Simulation summary

* LiLuPd2 [P4/mmm]: r²SCAN, from the Fermi surface average Drude plasma frequency 4.21 eV
* LiPdAl2 [Fm-3m]: r²SCAN, from the Fermi surface average Drude plasma frequency 7.30 eV
* CGaLu [Cmcm]: r²SCAN, from the Fermi surface average Drude plasma frequency 2.84 eV
* Ge2Mn2Th [I4/mmm]: r²SCAN, from the Fermi surface average Drude plasma frequency 2.30 eV
* BiK2Pd [Cmcm]: r²SCAN+rVV10, from the Fermi surface average Drude plasma frequency 2.04 eV
* Y2Ru2I [P63/mmc]: r²SCAN+rVV10, from the Fermi surface average Drude plasma frequency 2.17 eV
* K2Mo3S3 [P-6m2]: r²SCAN+rVV10, from the Fermi surface average Drude plasma frequency 2.37 eV
* SrRh2P2 [I4/mmm]: r²SCAN, from the Fermi surface average Drude plasma frequency 4.31 eV
* Ge2NiY [Cmcm]: r²SCAN, from the Fermi surface average Drude plasma frequency 4.54 eV
* PtSe6Ta2 [C2/m]: r²SCAN+D4, from the Fermi surface average Drude plasma frequency 2.04 eV
* H2Li2Pt [Immm]: r²SCAN, from the Fermi surface average Drude plasma frequency 4.42 eV
* Ba3NRa [Cmcm]: r²SCAN, from the Fermi surface average Drude plasma frequency 1.76 eV
* NdPtSb [P63mc]: r²SCAN+rVV10, from the Fermi surface average Drude plasma frequency 2.03 eV
* K3Lu2Zn5Ge5 [P-6m2]: r²SCAN, from the Fermi surface average Drude plasma frequency 2.62 eV
* Cd3Rh4Sn [Im-3m]: r²SCAN, from the Fermi surface average Drude plasma frequency 4.60 eV
* GaVZr [Cmcm]: r²SCAN, from the Fermi surface average Drude plasma frequency 2.45 eV
* AlH5Th2 [I4/mcm]: r²SCAN+rVV10, from the Fermi surface average Drude plasma frequency 2.38 eV
* H2Hf3S2 [R-3m]: PBEsol, from the Fermi surface average Drude plasma frequency 3.44 eV
* H2TcTi2 [I4/mmm]: r²SCAN, from the Fermi surface average Drude plasma frequency 4.37 eV
* Zr2NiN [Cmcm]: r²SCAN, from the Fermi surface average Drude plasma frequency 3.90 eV
* B2Ir2La [Fddd]: r²SCAN, from the Fermi surface average Drude plasma frequency 3.68 eV
* LaNaO6W2 [Fm-3m]: r²SCAN, from the Fermi surface average Drude plasma frequency 5.07 eV
* 1T-Se2Ta: r²SCAN, from the Fermi surface average Drude plasma frequency 4.51 eV [observed: Se2Ta (P63/mmc): plasma energy 0.746 eV (single crystal, along c, polarised reflectivity)]
* AuBaGe [P6_3/mmc]: r²SCAN+rVV10, from the Fermi surface average Drude plasma frequency 4.38 eV